crystal & space group & system & lab value & functional & remark & result \\
\hline
Ge3Si7 & No. 44 & under uniaxial strain of -0.5% in the [010] direction & Ge3Si7 (alloy, Fd-3m): highest zone-centre phonon 499 cm⁻¹ (film, Raman) & HSE06 & without LO-TO splitting & highest optical phonon frequency at Γ 513 cm-1 \\
TlLi2As & No. 225 & - & - & MACE-MPA-0 (machine-learned potential) & - & bulk elastic modulus 41 GPa \\